SbHBrCl6 (space group P1)
functional: r2SCAN+rVV10
V/N: 29 Å³ per atom

Rb$_{2}$ScNpTe$_{4}$ (space group No. 10)
functional: r2SCAN+rVV10
V/N: 36 Å³ per atom

C$_{6}$H$_{2}$Cl$_{4}$InN$_{2}$S$_{4}$ (space group No. 63)
functional: r2SCAN+rVV10
V/N: 17 Å³ per atom
experiment: volume = 17.37 Å³/atom (298 K, diffraction)

NiSi (space group No. 12)
functional: r2SCAN meta-GGA
V/N: 12 Å³ per atom
experiment: NiSi (Pnma): volume = 12.09 Å³/atom (diffraction)